Computed values

Calculations on trigonal NbMoSe<sub>3</sub>Te (P3m1) (-0.8% equibiaxial strain in (0001)) with PBE+D3(BJ) yield a DOS within ~0.2 eV of E<sub>F</sub> of 0.739 states/eV per atom, a ΔE vs. the undeformed cell of 1.973 meV atom⁻¹ and a mean biaxial stress (tension positive) of -1.375 GPa.
With r²SCAN, we obtain for triclinic FeCoC<sub>2</sub>O<sub>6</sub> (P-1) a net magnetic moment μ of 0.00 μB per atom.
With GGA-PBE, we obtain for a sheet of ordered CoCl<sub>1.5</sub>Br<sub>1.5</sub> (remark: doubtful) an ionization energy of 6.58 eV.
With LDA, we obtain for rhombohedral CdMg<sub>6</sub>Se<sub>2</sub>Te<sub>5</sub> (R3m) an electron effective mass of 0.16 mₑ.
Calculations on trigonal InGa<sub>2</sub>As<sub>2</sub>Sb (P3m1) with PET-MAD-S 1.6 (machine-learned potential) yield a ΔE<sub>f</sub> of -0.28 eV atom⁻¹.
With WC, we obtain for tetragonal Sr<sub>2</sub>Ti<sub>2</sub>Sb<sub>2</sub>OF<sub>2</sub> (I4/mmm) (+1.5% equibiaxial strain in (001)) a calculated electronic band gap of 0.00 eV.
With GFN1-xTB (tight binding), we obtain for cubic indium(III) phosphide (F-43m) (+1.6% axial strain in the [001] direction) (remark: without LO-TO splitting) a highest Γ-point phonon frequency of 332 1/cm. Experimentally, unstrained InP (zinc blende, F-43m) has a highest zone-centre phonon of 305 cm⁻¹ (single crystal, 300 K, Raman scattering).
Calculations on hexagonal NbWAl (P-6m2) with GGA-PBEsol yield an atomic volume of 16.4 Å^3/atom.
Calculations on rhombohedral Ag<sub>3</sub>Cu<sub>2</sub>CoSn<sub>2</sub> (R3m) with GGA-PBE (remark: doubtful: it includes the strain energy of another functional's geometry) yield a ΔE<sub>f</sub> of 0.25 eV atom⁻¹.
With SevenNet-l3i5 (machine-learned potential), we obtain for rhombohedral ordered AgTa<sub>0.5</sub>Nb<sub>0.5</sub>O<sub>3</sub> (R-3) an elastic tensor component C<sub>44</sub> of 59.30 GPa.
With r2SCAN+rVV10, we obtain for orthorhombic ordered InCl<sub>0.5</sub>I<sub>0.5</sub> (Amm2) a harmonic mean of the directional hole effective masses of 0.305 mₑ.
Calculations on monoclinic GeSSe (Cc) (-2% axial strain in the [001] direction) with GGA-PBEsol yield an atomic volume of 25.3 Å^3/atom.
Calculations on trigonal Ni<sub>9</sub>Al<sub>2</sub>Ge (P-3m1) with r²SCAN yield a maximum spin magnetic moment on a single atom of 0.276 μ_B.
Calculations on FePt2Ni (P4/mmm) (+1% uniaxial strain along [001]) with GGA-PBEsol yield an average transverse strain of -0.332 %.
Calculations on cubic Ta<sub>5</sub>W<sub>3</sub> (Im-3m) with PET-OMat-S (machine-learned potential) yield a ΔE<sub>f</sub> of -0.06 eV atom⁻¹.
Calculations on beta-silicon nitride (pressure: 3 GPa) with r2SCAN0 yield a calculated electronic band gap of 6.97 eV. In the lab, Si3N4 (amorphous) at ambient pressure shows a band gap of 5.0 eV (stoichiometric).
With MACE-MPA-0 (machine-learned potential), we obtain for trigonal ordered Sn<sub>0.125</sub>Si<sub>0.875</sub> (P3m1) (+1.2% axial strain in the [0001] direction) a ΔE vs. the undeformed cell of 1.502 meV atom⁻¹ and a uniaxial stress (tension positive) of 1.794 GPa.
Calculations on tetragonal ordered PbS<sub>0.5</sub>Se<sub>0.5</sub> (P4/mmm) (pressure: 1 GPa) with GGA-PBE yield an atomic volume of 28.1 Å^3/atom.
With PET-OMat-S (machine-learned potential), we obtain for trigonal Hg<sub>3</sub>S<sub>2</sub>Se (P3m1) (remark: without LO-TO splitting) a highest Γ-point phonon frequency of 252 1/cm.
With r²SCAN, we obtain for cubic Pt<sub>2</sub>MnGa (Fm-3m) (using the Ni<sub>2</sub>MnGa cell parameters) a DOS within ~0.2 eV of E<sub>F</sub> of 0.423 states/eV per atom, a mean magnitude of the group velocity on the Fermi surface of 6.918 10⁵ m/s, a spin polarisation in the vicinity of the Fermi level of -21.67 % and a maximum spin magnetic moment on a single atom of 3.702 μ_B.
With GGA-PBEsol, we obtain for L12 TiCo3 (Pm-3m) (remark: doubtful) a net magnetic moment μ of 0.63 μB per atom.
With r2SCAN+rVV10, we obtain for rhombohedral Si<sub>2</sub>C<sub>3</sub> (R3m) (pressure: 3 GPa) a DOS within ~0.2 eV of E<sub>F</sub> of 0.127 states/eV per atom.
With GGA-PBE, we obtain for rhombohedral TiBiLa<sub>2</sub>O<sub>6</sub> (R3) (remark: doubtful) an atomic volume of 16.7 Å^3/atom.
Calculations on Au2O3I (R-3m) with LDA (remark: doubtful) yield a DOS within ~0.4 eV of E<sub>F</sub> of 0.744 states/eV per atom.